Calculated properties

Si₂TiZr, film with its surfaces parallel to the (100) planes, ca. 7 Å thick, in the ordered crystal's own setting by r2SCAN (remark: doubtful: the average over energy may be far from the value at the Fermi level itself, and can even change the other way) → electronic DOS in a window of about ±0.2 eV centered on the Fermi energy 0.520 states/eV per atom
ruthenium metal, film with its surfaces parallel to the (0001) planes, ~8 Å thick, outermost Ru replaced by Ir by vdW-DF-cx → E_vac − EF 5.7 eV
γ-indium monoselenide [R3m], 2D sheet, 1 layer thick by PBE+D3(BJ) → VBM depth below vacuum 6.0 eV
ThCr2Si2-type As₂BaPd₂, Y replacing Ba (Y_Ba), substituted fraction x = 1/5 by PBE → electronic DOS in a window of about ±0.4 eV centered on the Fermi energy 0.448 states/eV per atom
MnP-type NiSi [Pnma], (001) surface, 5.6 Å film by LDA → electronic DOS in a window of about ±0.2 eV centered on the Fermi energy 0.616 states/eV per atom
orthorhombic AgAlCu [Imm2], neutral Al antisite on the Cu site (Al_Cu), 27-atom host supercell by r²SCAN+D4 → electronic DOS in a window of about ±0.4 eV centered on the Fermi energy 0.210 states/eV per atom
monoclinic As₄Ga₃In₃P₂ [P2] by SCAN → theoretical E_gap (HOMO-LUMO) 0.198 eV
orthorhombic PtSi₂Ti [Pmn2₁] by MACE-MPA-0 (machine-learned potential) → GH 24.43 GPa, isotropic Young's modulus in the Voigt–Reuss–Hill (VRH) scheme 69.44 GPa
cubic cadmium selenide [F4̄3m] by PBE+D3 → cell volume per atom 28 Å³/atom [measured: CdSe (P63mc): volume = 28.05 Å³/atom (diffraction)]
WMoO6 [Pm], sheet, 2 layers by vdW-DF (remark: doubtful) → VBM depth below vacuum 7.6 eV
rhombohedral Ge₃N₈Sn₃ [R3̄m] by PBE → ΔHf 0.2 eV atom⁻¹
hexagonal C₂SiSn(112̄0) slab [P6₃mc], t_film = 5.0 Å by PBE → specific surface energy 1.7 J/m²
rhombohedral CNTiV [R3m] by LAK → electronic DOS in a window of about ±0.4 eV centered on the Fermi energy 0.418 states/eV per atom
rhombohedral GeSb₂Se₂Te₂ [R3m] by LAK → theoretical E_gap (HOMO-LUMO) 0.092 eV
In2GaP3 [I-4m2], (100) surface, 6.1 Å film by PBE+D3(BJ) → theoretical direct gap Eg,dir 0.892 eV
Al2InGaN2As2 [Cmm2] by r²SCAN+rVV10 (remark: doubtful: it includes the strain energy of another functional's geometry) → formation energy referenced to the Cmm2 phases of In₃GaN₂As₂ and Al₃GaN₂As₂ 23.95 meV/atom